Simulation summary

Task: estimate the GW (G0W0 from HSE06) result for rhombohedral Mg2InAl3O8 (space group R-3m).
Answer: calculated band gap 6.36 eV

Task: estimate the r²SCAN0 result for orthorhombic Al3NPAs (space group Imm2) (uniaxially strained by -1% along [010]).
Answer: calculated band gap 2.01 eV

Task: estimate the PET-OMAD-S (machine-learned potential) result for rhombohedral KIrS2 (space group R3m) (remark: without LO-TO splitting).
Answer: ω_max(Γ) 343 1/cm

Task: estimate the r²SCAN+D3(BJ) result for monoclinic CsK2Na2H5 (space group C2/m).
Answer: calculated band gap 2.99 eV

Q: What does BEEF-vdW give for orthorhombic CdHfO3 (space group Cmcm)?
A: The E_form is -2.49 eV per atom.

Q: What does BEEF-vdW give for tetragonal Lu2PdAg (space group P4/mmm)?
A: The wavenumber of the lowest-lying optical phonon at the Brillouin zone centre (negative if imaginary) is 71.10 1/cm.

Task: estimate the HSE06 result for rhombohedral CdBe2Zn2Se5 (space group R3m).
Answer: electron band mass 0.16 m_e

Q: What does LDA give for SnBiO2I (space group I4mm)?
A: The volume is 20.9 Å3/atom.

Task: estimate the r2SCAN result for trigonal Rb2TeO3 (space group P321) (+1.5% (0001) biaxial strain).
Answer: strain energy per atom 1.794 meV per atom and ⟨σ∥⟩ (tension positive) 0.827 GPa

Task: estimate the PET-OMAD-S (machine-learned potential) result for rhombohedral ZnInAsS (space group R3m).
Answer: elastic tensor component C44 22.43 GPa, Poisson's ratio (Voigt–Reuss–Hill average) 0.306, longitudinal sound velocity vl (polycrystalline) 4.348 km s⁻¹, polycrystalline transverse sound velocity 2.297 km s⁻¹ and θD^el 265.2 K

Task: estimate the rVV10 result for orthorhombic SnO (space group Pmn21) ([100], [010] shear strain component = +0.75%).
Answer: wavenumber of the lowest-lying optical phonon at the Brillouin zone centre (negative if imaginary) 93.68 1/cm

Task: estimate the r²SCAN+rVV10 result for trigonal Ti3S2Se3Te (space group P3m1) ([11-20], [1-100] shear strain component = +1.8%).
Answer: mean nearest-neighbour distance 2.507 Å, minimum first-shell coordination distance d_min of Ti 2.418 Å and longest center-to-vertex distance in the Ti coordination polyhedron 2.779 Å

Task: estimate the SevenNet-0 (machine-learned potential) result for tetragonal HfPd6Zn (space group P4/mmm) (under biaxial strain of +1.5% in the (001) plane, other dimensions fixed).
Answer: strain energy per atom 7.543 meV per atom and ⟨σ∥⟩ (tension positive) 4.927 GPa

Task: estimate the PBEsol result for rhombohedral Hf2InC (space group R3m).
Answer: E_form -0.75 eV per atom

Task: estimate the MACE-MPA-0 (machine-learned potential) result for rhombohedral BaCuSn2 (space group R-3m).
Answer: wavenumber of the lowest-lying optical phonon at the Brillouin zone centre (negative if imaginary) 51.54 1/cm

Q: What does r2SCAN give for cubic perovskite SrFeO3 (space group Pm-3m) (uniaxially strained by +3% along [001]) (remark: without LO-TO splitting)?
A: The ω_max(Γ) is 543 1/cm.
When unstrained SrFeO3 (cubic perovskite, Pm-3m) is measured, the highest zone-centre phonon is 559 cm⁻¹ (300 K, far-infrared ellipsometry).

Q: What does DD-r²SCANH give for CsNbBr6 (space group R-3m) (on the lattice of CsNbCl6)?
A: The calculated minimum direct band gap is 2.563 eV.

Q: What does PET-OMat-S (machine-learned potential) give for hexagonal WPd3 (space group P63/mmc)?
A: The wavenumber of the lowest-lying optical phonon at the Brillouin zone centre (negative if imaginary) is 79.15 1/cm.

Task: estimate the r²SCAN+SOC result for Li3CeBi2 (space group P-3m1) (+1.5% biaxial strain in the (10-10) plane).
Answer: calculated band gap 0.00 eV

Q: What does HSE06 give for rhombohedral SrAu (space group R-3m)?
A: The E_form is -0.58 eV per atom.

Task: estimate the SCAN result for tetragonal Mg3BeN2O (space group P4/mmm).
Answer: electron band mass 0.27 m_e

Q: What does PBEsol+SOC give for rhombohedral WAl5 (space group R32) (uniaxially strained by +3.6% along [1-100])?
A: The density of electronic states g(E) within roughly 0.2 eV on either side of the Fermi level is 0.255 states/eV per atom.

Task: estimate the HSE03+SOC result for monoclinic LaInF4 (space group C2/c).
Answer: volume 22.9 Å3/atom

Q: What does r2SCAN give for monoclinic SrRu2S4O2 (space group C2)?
A: The density of electronic states g(E) within roughly 0.2 eV on either side of the Fermi level is 0.483 states/eV per atom.

Task: estimate the MACE-MPA-0 (machine-learned potential) result for tetragonal EuLa2O4I (space group P4/mmm).
Answer: volume 20.3 Å3/atom

Task: estimate the r2SCAN result for La2Ni2Sn (space group Immm) (on the lattice of La2Pd2Sn).
Answer: density of electronic states g(E) within roughly 0.2 eV on either side of the Fermi level 0.494 states/eV per atom, Drude plasma energy ħω_p averaged over directions 2.520 eV and (ρλ)_avg over directions 33.88 10⁻¹⁶ Ω m²

Task: estimate the PBEsol result for hexagonal Ba2CuZnGe2 (space group P-6m2) (lattice fixed to that of Ba2CuZnSn2) (remark: doubtful).
Answer: phonon-limited electrical resistivity ρc at 300 K 2618 μΩ cm

Q: What does PET-OMAD-S+D3(BJ) (machine-learned potential) give for monoclinic InAlTe3 (space group P21/m) (remark: doubtful: it relaxed to a cell whose proportions differ from the given one's by over 8%)?
A: The volume is 30.7 Å3/atom.

Q: What does SevenNet-0 (machine-learned potential) give for tetragonal Tl2PtIBr5 (space group I4mm)?
A: The E_form is -0.68 eV per atom.

Task: estimate the r²SCAN+D3(BJ) result for Hg4Br3Cl3I2 (space group Fmm2).
Answer: E_form -0.69 eV per atom

Task: estimate the MACE-MPA-0 (machine-learned potential) result for hexagonal Hf3ZrMo2N6 (space group P-6m2) (remark: without LO-TO splitting).
Answer: ω_max(Γ) 547 1/cm

Task: estimate the PBEsol result for MgCdSe2 (space group R3m).
Answer: E_form -0.89 eV per atom